First-principles data

GGA-PBEsol gives YVO4 (yttrium vanadate) in Cmcm a mean atomic volume of 15 Å³ per atom. In the lab, YVO4 (I41/amd) shows a volume of 13.28 Å³/atom (diffraction).
GGA-PBEsol predicts that Pb2Sn2HgTe5 in Cm has a mean atomic volume of 32 Å³ per atom.
PET-OMat-S+D3(BJ) (machine-learned potential) gives K2HgBrCl3 in Cm a mean atomic volume of 29 Å³ per atom.
MACE-MPA-0 (machine-learned potential) gives CaAuRuSi2 in I-4m2 a mean atomic volume of 18 Å³ per atom.
GGA-PBEsol predicts that Pb2SnS3 in Pmmn has a mean atomic volume of 25 Å³ per atom.
r²SCAN gives In6P4SbAs in Cm (-3% biaxial strain in the (010) plane) a mean atomic volume of 27 Å³ per atom.
r2SCAN+D3(BJ) predicts that Ti4AsPS4 in P2/m has a mean atomic volume of 18 Å³ per atom.
r2SCAN+SOC gives Pb4SSe2Te in R3m a mean atomic volume of 30 Å³ per atom.
rVV10 predicts that VMoNbS6 in Cm has a mean atomic volume of 19 Å³ per atom.
PBEsol+D3(BJ) predicts that GaS (gallium monosulfide) in R3m has a mean atomic volume of 20 Å³ per atom. In the lab, GaS (P63/mmc) shows a volume of 21.57 Å³/atom (diffraction).
rev-vdW-DF2 predicts that LaZrPt2Ge2 in P-3m1 has a mean atomic volume of 20 Å³ per atom.
r²SCAN predicts that PdCu4Sb in F-43m (P = 8 GPa) has a mean atomic volume of 13 Å³ per atom.
optB86b-vdW predicts that Au (gold) (+1.5% axial strain in the [111] direction) (remark: doubtful: the k-mesh, or the interpolation on it, may be too coarse) has a mean atomic volume of 18 Å³ per atom. Experiment gives unstrained Au (Fm-3m) a volume of 16.88 Å³/atom (293 K, diffraction).
GGA-PBEsol gives BiSb3O8 in C2 (+2% equibiaxial strain in (001)) a mean atomic volume of 13 Å³ per atom.
HSE predicts that CuAlI4 in I-4 has a mean atomic volume of 40 Å³ per atom.
GGA-PBEsol gives Hg7S4Te3 in R3m a mean atomic volume of 29 Å³ per atom.
r²SCAN predicts that NaLi3Cl2I2 in C2 has a mean atomic volume of 28 Å³ per atom.
r²SCAN gives AlGaP2Te6Se2 in P1 a mean atomic volume of 32 Å³ per atom.
r²SCAN predicts that AgSb in Fm-3m has a mean atomic volume of 24 Å³ per atom.
HSE12s gives Mg3WAs3 in Cmcm a mean atomic volume of 20 Å³ per atom.
PET-OMAD-S+D3(BJ) (machine-learned potential) gives Ga3TeSe2 in Cm (-0.5% equibiaxial strain in (001)) a mean atomic volume of 24 Å³ per atom.
PET-OMAD-S (machine-learned potential) gives SrPtSi3 in I4mm a mean atomic volume of 18 Å³ per atom.
r²SCAN predicts that GeSi7 in Cm has a mean atomic volume of 20 Å³ per atom.
r²SCAN gives Ga3AlP4 in Cm a mean atomic volume of 21 Å³ per atom.